First-principles data

formula; space group; case; theory; remark; result; expt.
MoSSe; P-6m2; -1.5% uniaxial strain along [11-20]; GFN1-xTB (tight binding); -; calculated band-gap energy 0.60 eV; MoSSe (P3m1): band gap = 1.96 eV (film, 1 layer, 13 K, scanning tunnelling spectroscopy)
cubic ordered AlAs0.25P0.75; P-43m; -0.75% isotropic strain within the (111) plane; MACE-MPA-0 (machine-learned potential); without LO-TO splitting; maximum zone-center phonon frequency (no LO-TO splitting) 410 1/cm; -
monoclinic TaNbO5; Cm; -; MACE-MPA-0 (machine-learned potential); -; atomic volume 19.2 Å³ per atom; -
tetradymite-type Sb2SeTe2; R-3m; under biaxial strain of +2.25% in the (0001) plane, other dimensions fixed; PBE+D3(BJ); without LO-TO splitting; maximum zone-center phonon frequency (no LO-TO splitting) 172 1/cm; unstrained Sb2SeTe2 (rhombohedral tetradymite-type, R-3m): highest zone-centre phonon = 168 cm⁻¹ (300 K, polarised micro-Raman)
Tl2IBr; P4/mmm; -; DFT-PBEsol; -; atomic volume 38.3 Å³ per atom; -
trigonal ordered Na0.5Li2.5P; P3m1; -; AM05; doubtful: it includes the strain energy of another functional's geometry; formation enthalpy -0.58 eV/atom; -
rhombohedral ScTaC2; R-3m; -; SevenNet-0 (machine-learned potential); without LO-TO splitting; maximum zone-center phonon frequency (no LO-TO splitting) 715 1/cm; -
MgSnAs2; R3m; -4.5% uniaxial strain along [0001], other dimensions held; DFT-PBEsol; -; "⟨dNN⟩ 2.541 Å; minimum distance from Sn to its nearest neighbors 2.526 Å; largest Sn–ligand distance in the first coordination shell 2.700 Å"; -
monoclinic IrPt2PdSi4; Pm; +1.5% uniaxial deformation along [001]; DFT-PBE; -; "largest Ir–ligand distance in the first coordination shell 2.984 Å; mean lateral strain ε_lat -0.500 %"; -
monoclinic ordered Sn0.25Ge0.625Si0.125; Pm; -; PBE+D3(BJ); -; atomic volume 25.6 Å³ per atom; -
tetragonal Pb2ZrHfO6; P4mm; -; mBJ; -; directionally averaged hole effective mass (harmonic mean) 0.674 m_e; -
TiSiO4; F-43m; -; DFT-r2SCAN; -; calculated Eg (direct) 4.766 eV; -
tetragonal potassium hydrogen fluoride; I4/mcm; +1.5% axial strain along [100] at fixed cross-section; DFT (LDA); -; static εr 5.3; -
rhombohedral ordered PtSi0.25Ge0.75; R3; -; MACE-MPA-0 (machine-learned potential); -; "elastic stiffness constant C11 137.9 GPa; elastic stiffness constant C12 137.6 GPa; elastic stiffness constant C13 141.8 GPa; elastic stiffness constant C33 168.3 GPa; elastic stiffness constant C44 40.66 GPa"; -
rhombohedral TiBiSc2O6; R32; -; DFT (LDA); doubtful; "electronic density of states near the Fermi level (within about 0.2 eV) 0.412 states/eV per atom; DOS spin polarization near EF 1.48 %"; -
hexagonal zinc silicon nitride; P-6m2; -; r²SCAN+D3(BJ); -; frequency of the lowest Γ-point optical mode (negative values denote imaginary frequencies) -474.5 1/cm; -
orthorhombic antimony(III) fluoride; Pnma; -; DFT-PBE; -; CBM effective mass 3.25 m_e; -
Li4GeO4; P-1; +2% biaxial strain in the (001) plane; DFT-PBEsol; -; atomic volume 10.1 Å³ per atom; unstrained Li4GeO4 (Cmcm): volume = 9.60 Å³/atom (diffraction)
α-NbPd3; -; -; PET-OMat-S (machine-learned potential); -; atomic volume 15.7 Å³ per atom; volume = 14.90 Å³/atom (diffraction)
AlB3N4; P3m1; -2% biaxial strain in the (11-20) plane; PET-MAD-S 1.6 (machine-learned potential); -; "energy relative to the unstrained structure 14.61 meV atom⁻¹; mean in-plane stress σ∥ (positive = tensile) -17.26 GPa"; -
hexagonal Sc3NTe3; P-62m; -; DFT-PBE; without LO-TO splitting; maximum zone-center phonon frequency (no LO-TO splitting) 627 1/cm; -
rhombohedral AuSbS2; R-3m; -; PET-OMAD-S (machine-learned potential); -; "G_VRH 10.31 GPa; Young's modulus (Voigt–Reuss–Hill average) 29.81 GPa; elastic stiffness constant C11 123.5 GPa; elastic stiffness constant C12 92.28 GPa; elastic stiffness constant C13 71.50 GPa; elastic stiffness constant C33 106.1 GPa"; -
monoclinic ordered CoSi0.25Ge0.75; Pm; -; WC; doubtful: it includes the strain energy of another functional's geometry; formation enthalpy -0.34 eV/atom; -
double perovskite Cs2AgInF6; -; +1.5% uniaxial deformation along [001]; DFT-PBE; -; CBM effective mass 0.44 m_e; -
trigonal rhenium selenide sulfide; P-3m1; -; r²SCAN+D3(BJ); -; formation enthalpy -0.26 eV/atom; -
2H-molybdenum(IV) sulfide; -; at 1 GPa; GFN1-xTB (tight binding); doubtful: it relaxed to a cell whose proportions differ from the given one's by over 8%; bulk modulus K 59 GPa; MoS2 (P63/mmc) at ambient pressure: bulk modulus = 53.4 GPa (powder, energy-dispersive synchrotron XRD in a diamond anvil cell)
tetragonal Ruddlesden-Popper Sr3Hf2O7; I4/mmm; -1% uniaxial deformation along [110]; DFT-PBEsol; -; CBM effective mass 0.49 m_e; -
rhombohedral Pb2Si3C3Sn2; R3m; -; rev-vdW-DF2; -; atomic volume 18.8 Å³ per atom; -
orthorhombic Mn2FePtZn4; Pmmm; +2% uniaxial deformation along [100]; PET-OMat-S (machine-learned potential); -; "energy relative to the unstrained structure 2.292 meV atom⁻¹; uniaxial stress (tension positive) 2.498 GPa"; -
monoclinic BST 50/50; Pm; +3% uniaxial deformation along [100]; revTPSS; doubtful; directionally averaged hole effective mass (harmonic mean) 1.221 m_e; -
trigonal NbW2Mo3C6; P3m1; +4.5% axial strain along [11-20] at fixed cross-section; DFT-PBE; -; "electronic density of states near the Fermi level (within about 0.4 eV) 0.309 states/eV per atom; energy relative to the unstrained structure 35.24 meV atom⁻¹; uniaxial stress (tension positive) 22.89 GPa"; -
monoclinic Li2ZnO2; P21/c; -; PW91; doubtful; directionally averaged hole effective mass (harmonic mean) 1.347 m_e; -